Computed values

Experimentally, Li2PbGeS4 (I-42m) has a = 6.522, c = 7.76 Å. With DFT (r2SCAN), we obtain for Li2PbGeS4 in I-42m a lattice constant a of 6.522 Å and a lattice constant c of 7.882 Å.

Calculations on CuAs2O4 in P42/mbc with BEEF-vdW yield a formation energy of -1.00 eV/atom.

In experiments on Cu2MnAl (Fm-3m), the volume is 13.17 Å³/atom (diffraction). With optB88-vdW, we obtain for L21 Cu₂MnAl a volume of 13.0 Å³/atom.

Experiment gives AlP (F-43m) a zone-centre TO phonon of 54.5 meV (zincblende). With LAK, we obtain for zincblende AlP in F-43m, cubic (remark: without LO-TO splitting) a highest zone-center phonon frequency of 446 cm-1.

When GdAlO3 (Pnma) is measured, the bulk modulus is 191 GPa (orthorhombic perovskite, single crystal, single-crystal XRD). With r2SCAN+rVV10, we obtain for orthorhombic GdAlO₃ a bulk modulus of 208 GPa.

Experiment gives CaTiSiO5 (C2/c) a bulk modulus of 131.4 GPa (titanite structure, A2/a, isothermal, high-pressure phase, fit to data above 3.6 GPa, K' fixed at 4, high-pressure X-ray diffraction). Calculations on sphene (CaTiSiO₅) in C2/c, monoclinic with r2SCAN+rVV10, Reuss's bound, as under hydrostatic pressure yield a bulk modulus of 135 GPa.

Experimentally, Cu2ZnSiS4 (Pmn21) has a = 7.437, b = 6.4, c = 6.139 Å (296 K, diffraction, on the paper's own axes). With RPBE, we obtain for orthorhombic Cu₂ZnSiS₄ a lattice constant a of 7.471 Å, a lattice constant b of 6.553 Å and a lattice constant c of 6.231 Å.

Experiment gives CsVO3 (Pbcm) a = 5.393, b = 12.249, c = 5.786 Å (diffraction, on the paper's own axes). Calculations on CsVO₃ in Pbcm, orthorhombic with HSEsol yield a lattice constant a of 5.422 Å, a lattice constant b of 12.164 Å and a lattice constant c of 5.727 Å.

When LaRu4Sb12 (Im-3) is measured, a = 9.278 Å (filled skutterudite, high-pressure synthesis). Calculations on filled skutterudite LaRu₄Sb₁₂ with r2SCAN+rVV10 yield a lattice constant a of 9.301 Å.

Calculations on Dy₄GaSbS₉ in Aea2, orthorhombic with RPBE yield a formation energy of -1.47 eV/atom.

Calculations on spinel HgCr₂S₄ with revPBE yield a formation energy of -0.52 eV/atom.

Calculations on CdCl₂ in R-3m, rhombohedral with B3LYP (remark: it relaxed far from the starting structure) yield a highest phonon at Γ with LO-TO splitting of 222 cm⁻¹.

In experiments on EuTe (Fm-3m), the C44 is 16.3 GPa (77.6 K). Calculations on rocksalt EuTe with r2SCAN+rVV10 yield an elastic constant C33 of 104 GPa, an elastic constant C44 of 17.1 GPa and an elastic constant C66 of 17.1 GPa.

In experiments on BaTiO3 (Pm-3m), the Young's modulus is 120 GPa (cubic, ceramic, above Tc), the C11 is 214 GPa (cubic) and the C12 is 140 GPa (cubic). In experiments on BaTiO3 (P4mm), the shear modulus is 37 GPa (298 K) and the Poisson's ratio is 0.34 (ceramic, 298 K, about 99% dense, ultrasonic). With PBE+D3, we obtain for cubic perovskite BaTiO₃ an isotropic shear modulus of 113 GPa, an isotropic Young's modulus of 277 GPa, an isotropic Poisson's ratio of 0.230, an elastic constant C11 of 302 GPa, an elastic constant C12 of 105 GPa and an elastic constant C13 of 105 GPa.

Experimentally, CeNiC2 (Amm2) has a = 3.876, b = 4.548, c = 6.161 Å (orthorhombic CeNiC2 type, 300 K, neutron powder diffraction, on the paper's own axes). Calculations on CeNiC2 in Amm2 with r2SCAN0 yield a lattice constant a of 3.892 Å, a lattice constant b of 4.506 Å and a lattice constant c of 6.121 Å.

Experimentally, K2Si4O9 (P63/m) has a volume of 12.00 Å³/atom (diffraction). With revPBE, we obtain for Si-wadeite (K₂Si₄O₉) a volume of 12.9 Å³/atom.